Calculated properties

compound  symmetry  system  experiment  method  result
As1 Sc4 Se4  C2/m, No. 12  -  -  HSE  energy of formation -1.9 eV/atom
TiWNi2Si2  P21/m  at 5 GPa  -  DFT-LDA  density of states within about 0.4 eV of the Fermi level 0.618 states/eV per atom
Ti2GaN  P63/mmc  +0.8% uniaxial strain along [1-100]  -  r²SCAN  density of states within about 0.2 eV of the Fermi level 0.405 states/eV per atom; energy relative to the unstrained cell 0.736 meV/atom; uniaxial stress, positive in tension 2.232 GPa
Mn1 Pd5  Amm2, No. 38  +1.5% uniaxial strain along [100]  -  HSE  net moment 0.1 μB/atom
Mn1 Nb1 Zn4  F-43m, No. 216  -  -  HSE  calculated band gap 0.0 eV
NaCl-type ScP  -  -  volume = 18.74 Å³/atom (diffraction)  rev-vdW-DF2  volume 18 Å³/atom
Cr2 Mn1 Nb1 O8  Cm, No. 8  -  -  PBEsol+DMFT  largest lasting moment of a d shell in the paramagnet 2.922 μB; largest instantaneous moment of a d shell 3.107 μB
Co3 Ti2 Zr1  P4/mmm, No. 123  -  -  DFT-LDA  volume 13 Å³/atom